Stillinger-Weber (force field) predicts that 8H-zinc monosulfide (ε_biax = -1.2% in the (10-10) plane) has a volume of 19.6 Å³/atom. In the lab, unstrained ZnS (8-layer polytype, P63mc) shows a volume of 19.71 Å³/atom (diffraction). MACE-MPA-0+D3(BJ) (machine-learned potential) gives Sb₂OSe₂ (No. 12) a volume of 23.5 Å³/atom. PET-OMAD-S (machine-learned potential) gives tetragonal PdO (P42/mmc) a volume of 12.3 Å³/atom. Measurements on it find a volume of 12.23 Å³/atom (diffraction). rigid-ion Morse (force field) predicts that strontium titanium trioxide (No. 148) has a volume of 13.7 Å³/atom. Experimentally, SrTiO3 (Pm-3m) has a volume of 11.85 Å³/atom (diffraction). PBEsol gives strontium dioxide (No. 15) (at 10 GPa) a volume of 12.5 Å³/atom. In experiments on SrO2 (I4/mmm) at ambient pressure, the volume is 13.76 Å³/atom (diffraction). SG4 gives Ti₂TaW₅ (No. 12) (ε_biax = +4.5% in the (001) plane) a volume of 16.6 Å³/atom. PBEsol gives Fr3At2IBr3Cl3 (Cm) a volume of 38.3 Å³/atom. r2SCAN+D3(BJ) gives CsZnSb (No. 216) a volume of 34.4 Å³/atom.